| Compound | Symmetry | System | Theory | Result | measured |
|---|---|---|---|---|---|
| Fe1 Nb1 O6 Pb2 | Pmm2 | FM | DFT-PBEsol | formation energy -1.74 eV per atom | - |
| O6 Sn2 Ti1 Zr1 | Pmm2 | uniaxial ε_[001] = +3%, ε⊥ = 0 | DFT-PBE | energy relative to the unstrained cell 1.712 meV/atom; uniaxial stress, positive in tension 1.196 GPa | - |
| CuCdS2 | P-4m2 | at 2 GPa | DFT-PBE | density of states within about 0.2 eV of the Fermi level 0.767 states/eV per atom; mean Fermi velocity 3.028 10⁵ m/s | - |
| Hf1 O4 V1 | P2₁/c | uniaxial ε_[010] = +1.6%, ε⊥ = 0 | DFT-PBEsol | density of states within about 0.4 eV of the Fermi level 0.425 states/eV per atom; largest spin moment on one atom 0.991 μB; uniaxial stress, positive in tension 4.732 GPa | - |
| Ge4 Mn1 Pd1 | I4/mcm | - | DFT-PBE | formation energy -0.03 eV per atom | - |
| Be4 La2 O10 Sc1 Y1 | P1 | uniaxial strain ε = -3% along [001] | DFT-PBEsol | longest distance from O to its first shell of neighbours 1.696 Å; mean transverse strain 0.591 % | - |
| CuGaS₂ (copper gallium disulfide) | P6₃/mmc | - | hybrid DFT (HSE06) | calculated band gap 1.47 eV | CuGaS2 (I-42d): band gap 2.4 eV |
| Ga1 Ti2 | P6₃/mmc | - | MACE-MPA-0 (machine-learned potential) | volume 16.3 Å³ per atom | volume 16.15 Å³/atom (diffraction) |